Calculated properties

epsilon-GaSe by rVV10 (remark: doubtful: it includes the strain energy of another functional's geometry) -> enthalpy of formation -0.55 eV/atom; vs measured: formation enthalpy = -159 kJ/mol (298 K)
SbI4 (space group Imma) by vdW-DF -> enthalpy of formation -0.52 eV/atom
Pb2SeCTe5 (space group P3m1) by optB88-vdW -> enthalpy of formation 0.35 eV/atom
ScAlBN3 (space group P3m1) by PBEsol -> enthalpy of formation -1.01 eV/atom
Cd4SSe3 (space group P3m1) by PET-OMat-S (machine-learned potential) -> enthalpy of formation -0.63 eV/atom
SbB5P6 (space group Amm2) by PBE (remark: doubtful: it includes the strain energy of another functional's geometry) -> enthalpy of formation 0.46 eV/atom
Sr2MnFeO6 (space group P4/mmm) by PBEsol -> enthalpy of formation -2.23 eV/atom
AlSbO4 (space group P3121) by MACE-MPA-0 (machine-learned potential) -> enthalpy of formation -2.05 eV/atom
CeCdCuO4 (space group I4mm) by LAK (remark: doubtful: it includes the strain energy of another functional's geometry) -> enthalpy of formation -2.17 eV/atom
Sn5GeSi10 (space group P2) by r2SCAN -> enthalpy of formation 0.14 eV/atom
TaW3Mo3 (space group Cm) by PBE -> enthalpy of formation -0.05 eV/atom
Ir2N (space group P6_3/mmc) by LAK (remark: doubtful: it includes the strain energy of another functional's geometry) -> enthalpy of formation 1.01 eV/atom
Pb2RuNbO6 (space group P4/mbm) by r2SCAN (remark: doubtful: it includes the strain energy of another functional's geometry) -> enthalpy of formation -1.77 eV/atom
Pb2BiTaO6 (space group P4/mmm) by r2SCAN -> enthalpy of formation -1.66 eV/atom
Mg2Zn (space group P-62m) by MACE-MPA-0 (machine-learned potential) -> enthalpy of formation -0.01 eV/atom
BaYAu2O5 (space group P4/mmm) by PBE -> enthalpy of formation -1.46 eV/atom